M'-YTaO4 [P2/c], at 5 GPa by GGA-PBE -> lattice constant a 5.111 Å, lattice constant b 5.425 Å, lattice constant c 5.298 Å, density 7.598 g/cm³, mean distance to the nearest neighbour 1.981 Å, shortest distance from Y to its first shell of neighbours 2.282 Å [expt.: YTaO4 (M' monoclinic, P2/c): a = 5.295, b = 5.46, c = 5.108 Å (300 K, P2/a setting, powder XRD, on the paper's own axes), density = 7.55 g/cm³ (lightly doped phosphor)]
SrMgH4 [Cmc21] by SevenNet-l3i5 (machine-learned potential) -> volume 12.6 Å³/atom